Within an optimally tuned hybrid with spin-orbit coupling, monoclinic ZrO2 [P21/c] is found to have a calculated bandgap energy of 5.73 eV. Experiment gives it a band gap of 5.5 eV.
cubic Cr2 O7 Y2 [Fd$\bar{3}$m, No. 227] was studied in hybrid DFT (HSE06), where its calculated bandgap energy equals 1.98 eV.